* rhombohedral Mg4SnSe2Te3 (space group R3m, no. 160), +1% (0001) biaxial strain: PBEsol cell volume per atom 25.0 Å^3/atom
* Pb3SnSeS3 (space group Cm): PET-OMat-S (machine-learned potential) cell volume per atom 27.3 Å^3/atom
* KTl2AlF6 (space group Fm-3m): r²SCAN lowest zone-center optical phonon frequency (negative if imaginary) -47.59 cm-1
* tetragonal Sc2ZnGeN4 (space group I-4, no. 82), (110) biaxial strain, ε∥ = +2.4%, ε⊥ = 0: r2SCAN+D3(BJ)-ATM calculated energy gap 3.05 eV
* monoclinic FeCo2In3Ga (space group C2/m, no. 12): PBEsol (remark: doubtful) cell volume per atom 15.7 Å^3/atom
* tetragonal FeRh3Al2 (space group P4/mmm, no. 123), ε_[100] = +3%, uniaxial: PBEsol lowest zone-center optical phonon frequency (negative if imaginary) 115.5 cm-1
* SiSn (space group P-6m2), at 1.5 GPa: HSE06 calculated energy gap 0.73 eV
* ZrTiW2N2 (space group Amm2): HSE06 cell volume per atom 12.9 Å^3/atom
* orthorhombic ordered Ca4NPTe0.5Se0.5 (space group Amm2, no. 38): PBEsol lowest zone-center optical phonon frequency (negative if imaginary) -27.82 cm-1
* monoclinic ordered Sr0.25Ca0.75ClBr (space group Cm, no. 8): BLYP (remark: doubtful: it includes the strain energy of another functional's geometry) formation energy -2.35 eV/atom
* CaCdAsH (space group P63mc), on the lattice of CaCdPH: r²SCAN calculated direct band gap 1.988 eV
* orthorhombic AgAl3 (space group Pmmm, no. 47): PBEsol (remark: doubtful: two programs disagree under PBEsol) overall Grueneisen parameter (T = 300 K) 2.307
* orthorhombic AgTlTe (space group Pnma, no. 62): PBEsol (remark: without LO-TO splitting) highest phonon wavenumber at q = 0 (without LO–TO splitting) 141 cm-1
* cubic CoPt3 (space group Pm-3m, no. 221), applied [110]–[001] shear of +3.6%: HSE06 net magnetic moment μ 0.80 μ_B/atom; vs experiment: unstrained Co0.25Pt0.75 (Pm-3m): saturation moment per atom = 0.61 μB
* rhombohedral La6MoS12 (space group R-3, no. 148): PBEsol cell volume per atom 25.4 Å^3/atom
* triclinic ordered InAl0.5Ga0.5BP3 (space group P1, no. 1): PBEsol (remark: doubtful) static dielectric constant ε0 13.2
* cubic NiCuAl2 (space group Fm-3m, no. 225): r²SCAN average DOS within approximately ±0.2 eV of the Fermi level 0.220 states/eV per atom, Fermi-surface average of vF 10.56 10⁵ m/s, Drude plasma energy ħω_p averaged over directions 7.261 eV, direction-averaged resistivity scaling figure of merit (ρ0λ) 9.840 10⁻¹⁶ Ω m²
* Mg3Ir2Ag (space group P4/mmm): r2SCAN+rVV10 cell volume per atom 15.5 Å^3/atom
* fluorite-type PtSn2: HSE03 cell volume per atom 22.6 Å^3/atom; vs experiment: volume = 22.19 Å³/atom (diffraction)
* 1T-SnSe2 (space group P-3m1), -1.5% biaxial strain in the (0001) plane: HSE06+D3(BJ) calculated direct band gap 1.867 eV; vs experiment: unstrained SnSe2 (CdI2 type, P-3m1): smallest direct gap = 1.97 eV (single crystal, 77 K, allowed direct transitions, optical absorption edge)
* Ge2SSe (space group I41/amd), at 2 GPa: PET-MAD-S 1.6 (machine-learned potential) lowest zone-center optical phonon frequency (negative if imaginary) -130.7 cm-1
* trigonal Ba3SrTa2Se9 (space group P-3m1, no. 164): HSE06 (remark: doubtful: it includes the strain energy of another functional's geometry) formation energy -1.50 eV/atom
* monoclinic ordered Mg0.5Hg0.5S (space group C2/m, no. 12): SG4 K0 33 GPa
* Sn2Ge2SSe3 (space group Pm), +3% biaxial strain in the (001) plane, other dimensions held: r2SCAN+rVV10 lowest zone-center optical phonon frequency (negative if imaginary) 34.18 cm-1
* tetragonal Sr2ScSbO6 (space group I4/m, no. 87), (110) biaxial strain, ε∥ = +1.6%, ε⊥ = 0: PBEsol lowest zone-center optical phonon frequency (negative if imaginary) -56.28 cm-1, average electronic part of the relative permittivity 4.315, n_avg (long-wavelength limit, mean over directions) 2.077
* orthorhombic ordered ZrNbAl0.75Ga0.25 (space group Amm2, no. 38): r²SCAN cell volume per atom 19.3 Å^3/atom
* tetragonal Ti2RuZn (space group P4/mmm, no. 123): LDA average DOS within approximately ±0.2 eV of the Fermi level 0.440 states/eV per atom, Fermi-surface average of vF 3.160 10⁵ m/s
* tetragonal Mg2AgGaTe4 (space group I-42m, no. 121): PBEsol (remark: doubtful) static dielectric constant ε0 10.2
* trigonal VTaCN (space group P31m, no. 157): SOGGA (remark: doubtful: it includes the strain energy of another functional's geometry) formation energy -0.67 eV/atom
* orthorhombic Sr3Ga2SnSi (space group Imm2, no. 44), applied [001]–[100] shear of +2.25%: r2SCAN+rVV10+SOC average DOS within approximately ±0.2 eV of the Fermi level 0.277 states/eV per atom, strain energy Es 1.414 meV/atom, shear stress σs 0.701 GPa
* monoclinic SrNb2S6 (space group C2/m, no. 12): AM05 calculated energy gap 0.93 eV
* Cs2GeCl5I (space group I4mm): PBEsol+D3 formation energy -1.56 eV/atom